According to r²SCAN, a H interstitial in TiNb$_3$Al$_8$ (I4/mmm, No. 139) has a binding energy for single-H insertion of 0.97 eV, a lattice volume expansion due to a single hydrogen interstitial of 1.3 Å3 and a total magnetic moment of the cell with one extra H atom relative to the pristine cell of 0.35 Bohr magnetons.
At the r2SCAN+rVV10 level, Mg$_5$Sn$_3$P$_6$Te$_2$ (I-43m, No. 217) shows a cell volume per atom of 26.6 A^3/atom.
According to r2SCAN+rVV10, Sc$_{18}$Sn$_4$N$_{17}$ (P4/mmm, No. 123) has a cell volume per atom of 13.1 A^3/atom.
According to optB86b-vdW, HfBi (P4/nmm, No. 129) has a total magnetic moment per atom of 0.00 μ_B/atom.
According to r²SCAN, the (201) face of La$_2$BeB$_7$ (P4bm, No. 100) has a surface energy γ of 1.85 J/m2.
According to r²SCAN, CsIr$_4$Ga$_2$Si$_2$ (P4/mmm, No. 123) has a total magnetic moment per atom of 0.00 μ_B/atom.
At the r²SCAN level, Rh$_2$SbTe$_3$ (Pc, No. 7) shows a bulk modulus B of 106 GPa.
At the HSE level, Sn3O4 (P42/mbc) shows a theoretical E$_g$^dir of 2.46 eV and a theoretical band gap in the presence of spin-orbit coupling of 2.35 eV. In experiments on Sn3O4 (phase not stated), the optical gap is 2.73 eV (microwave-hydrothermal flower-like microspheres).
At the r²SCAN level, LaCuS$_2$ (P2$_1$/c, No. 14) shows a cell volume per atom of 20.8 A^3/atom. Experiment gives it a volume of 20.86 Å³/atom (diffraction).
According to DD-RSH-CAM with spin-orbit coupling, Ba$_3$Cd$_2$As$_2$S$_2$ (R-3m, No. 166) has a theoretical energy gap of 1.69 eV.
According to HSE, LiGa$_2$PN$_4$ (I-4, No. 82) has a formation energy per atom of -0.66 eV per atom.
According to r2SCAN+rVV10, the (10-11) face of NaSbTe$_2$ (P-3m1, No. 164) has an ionization energy of 4.64 eV.